DFT results

r²SCAN+rVV10 predicts that Li₂InBi [Fm3̄m, no. 225] has a theoretical band gap of 0.00 eV.

HSE06 gives LiFeSiO₄ [C222₁, no. 20] a theoretical band gap of 4.50 eV.

As measured, GaTe (P63/mmc) has a smallest direct gap of 1.45 eV (film, optical transmission). r²SCAN+rVV10 predicts that hexagonal GaTe [P63/mmc] (no spin) has a theoretical band gap of 0.50 eV.

r2SCAN predicts that BaTe₂O₇ [P2/c, no. 13] has a theoretical band gap of 2.61 eV.

r²SCAN+U predicts that Cs₃FeI₂Br₃F [Pc, no. 7] has a theoretical band gap of 1.44 eV.

r2SCAN predicts that Cu₂Ga₂O₅ [P1̄, no. 2] has a theoretical band gap of 0.96 eV.

HSE06 predicts that Ag₂TeO₃ [P2₁/c, no. 14] has a theoretical band gap of 3.29 eV.

r2SCAN gives YMo₄N₅ [Pca2₁, no. 29] a theoretical band gap of 0.00 eV.

HSE06 predicts that Cs2FeH8 [I-42m] has a theoretical band gap of 4.31 eV.

r2SCAN predicts that Ti₂Co₂NiCuIn₂ [P4̄m2, no. 115] has a theoretical band gap of 0.00 eV.

HSE06 predicts that SrB₂O₃(OH)₂ [P2₁, no. 4] has a theoretical band gap of 7.40 eV.

r2SCAN gives FeScAlVN₄ [Pc, no. 7] a theoretical band gap of 0.00 eV.

r2SCAN gives Cu₆In [P4/mmm, no. 123] a theoretical band gap of 0.00 eV.

r2SCAN predicts that Ga₂TaO₃ [P2₁/m, no. 11] has a theoretical band gap of 0.00 eV.

HSE06 gives Be₃(BO₃)(CO₃)(OH) [P2₁, no. 4] a theoretical band gap of 7.08 eV.

r²SCAN+rVV10 predicts that HgNiSe₂ [P1̄, no. 2] (non-spin-polarized) has a theoretical band gap of 0.00 eV.

HSEsol gives Cs₂AgRhCl₆ [Fm3̄m, no. 225] a theoretical band gap of 2.21 eV.

r²SCAN+rVV10 predicts that IrP2O5 [C2] has a theoretical band gap of 0.00 eV.

HSE06 predicts that PrB₂O₄Cl [P1̄, no. 2] (remark: 4f levels left out) has a theoretical band gap of 6.64 eV.

When BeS (F-43m) is measured, the band gap is 5.5 eV. HSE06 gives wurtzite BeS [P63mc] a theoretical band gap of 4.65 eV.

HSEsol predicts that CuZnMnGaO4 [I-4] has a theoretical band gap of 0.68 eV.

r²SCAN0 gives La₃Sm₂ErTh₅O₁₇ [R3m, no. 160] (remark: 4f levels left out) a theoretical band gap of 0.00 eV.

r2SCAN gives MnAl5 [P-62m] a theoretical band gap of 0.00 eV.

r2SCAN predicts that K₄CuSb₃ [P1̄, no. 2] has a theoretical band gap of 1.00 eV.

HSE06 gives CuInSiSe₄ [I4̄, no. 82] a theoretical band gap of 2.15 eV.

r2SCAN gives Sr₃Nb₂As₄ [C2/m, no. 12] a theoretical band gap of 0.00 eV.

HSE06 gives Be₃P₂ [P4₂/nmc, no. 137] a theoretical band gap of 1.41 eV.

r2SCAN gives Ta₂Mn₃Al [R3̄m, no. 166] a theoretical band gap of 0.00 eV.

G0W0 with spin-orbit coupling predicts that Zn3(BO3)2 [R-3c] has a theoretical band gap of 4.88 eV.

r2SCAN gives YAuF6 [P4212] a theoretical band gap of 2.69 eV.

r2SCAN gives Li₂CaNiS₃ [R3m, no. 160] a theoretical band gap of 1.64 eV.

r2SCAN predicts that HfAlC [P6₃mc, no. 186] has a theoretical band gap of 0.00 eV.